Calculated properties

When CdGeAs₂ (cadmium germanium diarsenide) [No. 43] is calculated with SevenNet-l3i5 (machine-learned potential), the average volume per atom is 26.4 Å3/atom. We ran DFT (PBE) on Nb₂CN [No. 44] and found that its average volume per atom is 11.2 Å3/atom. When ordered W₀.₂₅Mo₀.₇₅Se₂ [No. 187] (biaxial ε_∥ = +1.5%, (0001) plane) is calculated with rev-vdW-DF2, the average volume per atom is 21.0 Å3/atom. We ran DFT (PBE) on Ru₃Ag [No. 71] and found that its average volume per atom is 15.2 Å3/atom. When B2 ruthenium monoaluminide [No. 221] (pressure: 3 GPa) is calculated with DFT (PBE), the average volume per atom is 13.4 Å3/atom. In experiments on RuAl (Pm-3m) at ambient pressure, the volume is 13.39 Å³/atom (diffraction). When KCa₄AsO₃ [No. 187] (biaxial ε_∥ = -2%, (101̄0) plane) is calculated with MACE-MPA-0 (machine-learned potential), the average volume per atom is 23.7 Å3/atom. We ran PET-OMat-S (machine-learned potential) on wurtzite CdTe [P63mc] and found that its average volume per atom is 36.4 Å3/atom. Measurements on CdTe (F-43m) find a volume of 34.01 Å³/atom (diffraction). We ran DFT (PBEsol) on Sn2GeSi2 [R3m] (-2% biaxial strain in the (0001) plane) and found that its average volume per atom is 25.3 Å3/atom.